At the PET-OMat-S (machine-learned potential) level, TiMoSi2C4 in P3m1, #156 shows a Voigt–Reuss–Hill shear modulus of 70.28 GPa, a Young's modulus (Voigt–Reuss–Hill average) of 186.8 GPa, an elastic tensor component C11 of 300.0 GPa, an elastic tensor component C12 of 106.5 GPa, an elastic tensor component C13 of 123.5 GPa and an elastic tensor component C33 of 340.9 GPa. At the PET-MAD-S 1.6 (machine-learned potential) level, intermetallic ZrNbAl4 in F-43m, #216 shows an enthalpy of formation of -0.50 eV atom⁻¹. According to LDA, ScAlO3 in P21/m has a calculated lowest direct bandgap of 5.084 eV. According to v2-sregTM, Ba2Bi3 in Immm has an electronic DOS in a window of about ±0.2 eV centered on the Fermi energy of 0.448 states/eV per atom. According to r2SCAN, MgZn2S2Te in Imm2, #44 has an average volume per atom of 23.5 Å³ per atom. According to rev-vdW-DF2, MgHfSb (magnesium hafnium antimonide) in P4/nmm, #129 has an electronic DOS in a window of about ±0.2 eV centered on the Fermi energy of 0.296 states/eV per atom. According to RPA@r2SCAN, WHfTiO6 (tungsten hafnium titanium oxide) in P312, #149 (remark: doubtful: it includes the strain energy of another functional's geometry) has an enthalpy of formation of -2.77 eV atom⁻¹. According to r2SCAN, TiNi2 in Cmcm (+1% uniaxial strain along [010]) has a unit cell dimension a of 7.718 Å, a lattice parameter b of 4.503 Å, a c of 4.192 Å, a mass density of 7.533 g/cm^3, a mean nearest-neighbour distance of 2.450 Å and a shortest center-to-vertex distance in the Ni coordination polyhedron of 2.450 Å. At the AM05 level, Zr2Si in I4/mcm (remark: without LO-TO splitting) shows a highest-frequency Γ mode without LO–TO splitting of 338 cm-1. According to MACE-MPA-0 (machine-learned potential), ZrGeO4 in Cmmm (at 6 GPa) has an average volume per atom of 11.2 Å³ per atom. Experimentally, ZrGeO4 (I41/a) at ambient pressure has a volume of 10.41 Å³/atom (diffraction). According to r2SCAN, intermetallic TaNbBi2 in Pmm2, #25 has a mass density of 12.53 g/cm^3, a mean nearest-neighbour distance of 2.869 Å, a unit cell dimension a of 3.818 Å, a lattice parameter b of 3.818 Å, a c of 12.58 Å and a ⟨d⟩ from the Bi site to its 6 NNs of 2.876 Å. According to PET-OMat-S (machine-learned potential), rock-salt HfC in Fm-3m (+1.5% uniaxial strain along [110]) has an E_strain of 3.313 meV per atom and a uniaxial tensile stress (negative in compression) of 5.710 GPa. At the PBEsol+DMFT level, BaRu2O6 (barium ruthenium oxide) in P-31m, #162 shows a maximum dynamically screened moment of a d shell in the paramagnetic state of 0.733 μ_B, a highest instantaneous on-site magnetic moment of the d electrons of 1.827 μ_B and a quasiparticle mass enhancement of 1.815. According to GLLB-SC, Mg2STe in P3m1, #156 (uniaxially strained by -2% along [0001]) has a calculated band gap of 3.56 eV. According to PBEsol, Mn3NiN in P-4m2 has an enthalpy of formation of -0.26 eV atom⁻¹. At the HSE06 level, FrK2TaO4 in I-42m shows a unit cell dimension a of 6.528 Å, a c of 8.434 Å, a mass density of 5.047 g/cm^3 and a mean nearest-neighbour distance of 2.231 Å. According to optB88-vdW, CaWO4 in I41/a has an average volume per atom of 13.2 Å³ per atom. In experiments on it, the volume is 13.04 Å³/atom (298 K, diffraction). At the DD-PBE0+SOC level, LiYBr4 (lithium yttrium bromide) in C2/m, #12 shows a calculated band gap of 5.41 eV. At the MACE-MPA-0 (machine-learned potential) level, Cd2Mg3ZnSe6 (cadmium magnesium zinc selenide) in P1, #1 shows a bulk modulus B of 45 GPa. At the TM level, LiAg3I4 (lithium silver iodide) in I-42m, #121 (remark: doubtful: it includes the strain energy of another functional's geometry) shows an enthalpy of formation of -0.53 eV atom⁻¹. At the PBEsol level, ZnB2SiO6 in R-3, #148 shows an enthalpy of formation of -2.33 eV atom⁻¹. At the TPSS level, intermetallic PtBa in P6_3/mmc, #194 shows an average volume per atom of 30.3 Å³ per atom. In the lab, PtBa (P63/mmc) shows a volume of 30.01 Å³/atom (293 K, diffraction). At the optB88-vdW level, CsRb2Ir3Se6 in Cm shows a hole eff. mass (directional harmonic avg.) of 0.877 m_0. According to PBEsol, K2SrI4 (potassium strontium iodide) in C2/m, #12 has a bulk modulus B of 9 GPa. According to PET-OMat-S (machine-learned potential), Mg2SnTe3 in P-3m1 has an enthalpy of formation of -0.63 eV atom⁻¹. According to HSE12s, Cs2PbCl2At2 in I4/mmm (at 1.5 GPa) has a calculated band gap of 2.83 eV. According to HSE06, Ge5S4Te in R-3m, #166 (remark: doubtful) has an electron effective mass of 0.12 m_0. According to r2SCAN, TaIrCuAl in F-43m has a calculated band gap of 0.32 eV. At the HSE06 level, double perovskite Ba2ScTaO6 in Fm-3m, #225 shows an enthalpy of formation of -3.36 eV atom⁻¹. At the MS2 level, intermetallic WMoRu2 in Cmmm, #65 shows an average volume per atom of 14.6 Å³ per atom. According to LDA, intermetallic Rh4NiPtAl6 in I4/mmm, #139 has an electronic DOS in a window of about ±0.4 eV centered on the Fermi energy of 0.401 states/eV per atom. At the r2SCAN level, Fe2NiSi (iron nickel silicide) in Imm2, #44 shows a mass density of 7.412 g/cm^3, a mean nearest-neighbour distance of 2.435 Å and an average nearest-neighbor distance around Ni (CN = 8) of 2.435 Å.